First-principles data

Q: What does PBEsol give for monoclinic MgSbS₂I (C2/m)?
A: The enthalpy of formation is -0.84 eV atom⁻¹.

Task: estimate the PBEsol result for orthorhombic Lu₃GaO₆ (Cmc2₁) (P = 12 GPa) (remark: without LO-TO splitting).
Answer: maximum zone-center phonon frequency (no LO-TO splitting) 708 cm^-1

Q: What does r2SCANh give for SnGeO4 (I-4m2) (-1.6% biaxial strain in the (001) plane)?
A: The calculated min. direct gap is 3.609 eV.

Q: What does r2SCAN+D3(BJ) give for trigonal Ti₂SnSe₆ (P3̄m1)?
A: The frequency of the lowest Γ-point optical mode (negative values denote imaginary frequencies) is 19.62 cm^-1.

Q: What does AM05 give for orthorhombic ZrTiC₂ (Pmmn)?
A: The enthalpy of formation is -0.84 eV atom⁻¹.

Task: estimate the PET-MAD-S 1.6 (machine-learned potential) result for K2LiIrCl6 (I4/m).
Answer: bulk modulus B0 29 GPa

Task: estimate the TM result for orthorhombic Ti (Fddd).
Answer: electronic density of states near the Fermi level (within about 0.2 eV) 2.060 states/eV per atom and Fermi-surface average of vF 2.282 10⁵ m/s

Q: What does HSE06 give for orthorhombic Ba₂SnO₄ (Fddd)?
A: The polycrystalline transverse sound velocity is 2.042 km s⁻¹ and the θD^el is 251.0 K.

Task: estimate the PBEsol result for SrSbAsO6 (P312).
Answer: G_VRH 53.20 GPa, VRH Young's modulus 137.2 GPa, c11 249.3 GPa, c12 111.9 GPa and c13 55.02 GPa

Task: estimate the r2SCAN result for trigonal GeSi₆C (P3m1) (under biaxial strain of +1% in the (0001) plane).
Answer: lattice parameter along the a axis 3.711 Å, c lattice constant 12.27 Å, ρ_calc 2.874 g/cm3, mean NN distance 2.227 Å, shortest Si–neighbor distance in the first coordination shell 2.210 Å and longest Si bond length in the first coordination shell 2.363 Å

Q: What does SCAN+rVV10 give for TaRuIrCu (Pmmm)?
A: The enthalpy of formation is -0.35 eV atom⁻¹.

Task: estimate the LDA result for RbLiGa2S4 (I-4) (+3% biaxial strain in the (100) plane).
Answer: calculated min. direct gap 2.101 eV

Q: What does LDA give for tetragonal TiNbMn₂ (P4/mmm)?
A: The electronic density of states near the Fermi level (within about 0.2 eV) is 0.856 states/eV per atom, the Fermi-surface average of vF is 3.379 10⁵ m/s and the maximum atom-resolved spin moment is 0.001 Bohr magnetons.

Experimentally, MgO2 (Pa-3) has an optical gap of 4.41 eV (nanostructure, UV-Vis absorption).
Task: estimate the GW (G₀W₀@HSE06) result for MgO2 (Pa-3) (-3% biaxial strain in the (001) plane, other dimensions held).
Answer: calculated min. direct gap 8.803 eV

Task: estimate the rSCAN result for La2Sc2Si2N (I4/mmm).
Answer: atomic volume 21.9 Å³/atom

Q: What does rVV10 give for Ti2SnS2Se4 (P3m1) (remark: without LO-TO splitting)?
A: The maximum zone-center phonon frequency (no LO-TO splitting) is 324 cm^-1.

Task: estimate the rVV10 result for monoclinic Mg₂AsP₃ (C2).
Answer: enthalpy of formation -0.38 eV atom⁻¹

Q: What does MACE-MPA-0 (machine-learned potential) give for stannite ZnAg₂SnTe₄?
A: The atomic volume is 33.2 Å³/atom.

Q: What does r2SCAN+D3(BJ)+SOC give for orthorhombic Y₃GaO₆ (Cmc2₁)?
A: The atomic volume is 13.1 Å³/atom.

Task: estimate the PBEsol result for rhombohedral CsZn₂BO₃Cl₂ (R32).
Answer: frequency of the lowest Γ-point optical mode (negative values denote imaginary frequencies) 35.56 cm^-1, average electronic part of the relative permittivity 2.579, long-wavelength index of refraction (isotropic average) 1.606 and optical anisotropy Δn (ne − no) -0.003

Q: What does optB88-vdW give for tetragonal Sc₂HfCu (P4/mmm)?
A: The electronic density of states near the Fermi level (within about 0.2 eV) is 1.063 states/eV per atom and the Fermi-surface average of vF is 2.691 10⁵ m/s.

Q: What does r2SCAN give for rhombohedral InGa₅B₂P₈ (R3m) (using the InGa₅B₂As₈ cell parameters)?
A: The frequency of the lowest Γ-point optical mode (negative values denote imaginary frequencies) is 40.50 cm^-1.

Task: estimate the PET-OMAD-S (machine-learned potential) result for GaAlB2P4 (Amm2).
Answer: bulk modulus B0 114 GPa

Task: estimate the PBEsol result for monoclinic CdPt₂Si₂ (C2/m).
Answer: θD^el 288.8 K